Computed values

DFT-r2SCAN run on ZrTaSi (Ima2) finished: DOS within ~0.2 eV of E_F = 0.512 states/eV per atom
PBE+SOC run on palladium, under 8 GPa finished: DOS within ~0.2 eV of E_F = 1.995 states/eV per atom, ⟨v_F⟩ = 2.924 10⁵ m/s
LDA (VWN) run on A15 IrV3 finished: DOS within ~0.2 eV of E_F = 0.693 states/eV per atom
DFT (LDA) run on cubic SnAg3 (Pm-3m) finished: DOS within ~0.2 eV of E_F = 0.285 states/eV per atom
LAK run on rhombohedral InBNAs (R3m) (remark: doubtful) finished: DOS within ~0.2 eV of E_F = 0.182 states/eV per atom
DFT-PBE run on rock-salt boron phosphide finished: DOS within ~0.2 eV of E_F = 0.382 states/eV per atom, ⟨v_F⟩ = 11.01 10⁵ m/s, energy difference ΔE with respect to the zincblende phase = 1067 meV per atom
DFT-PBEsol run on PdTe2 (P-3m1), -4.5% uniaxial strain along [11-20] finished: DOS within ~0.2 eV of E_F = 0.475 states/eV per atom, ⟨v_F⟩ = 6.952 10⁵ m/s, Drude ħω_p (rms average over x, y and z) = 5.884 eV, mean ρ_0 × λ over crystal directions = 12.26 10⁻¹⁶ Ω m², total energy per atom referenced to zero strain = 11.40 meV per atom, uniaxial normal stress (compression negative) = -3.235 GPa [lab value: unstrained PdTe2 (P-3m1): plasma energy 4.5 eV (in the basal plane, 10 K, infrared reflectivity)]
LAK run on RuO2 (P42/mnm) finished: DOS within ~0.2 eV of E_F = 0.451 states/eV per atom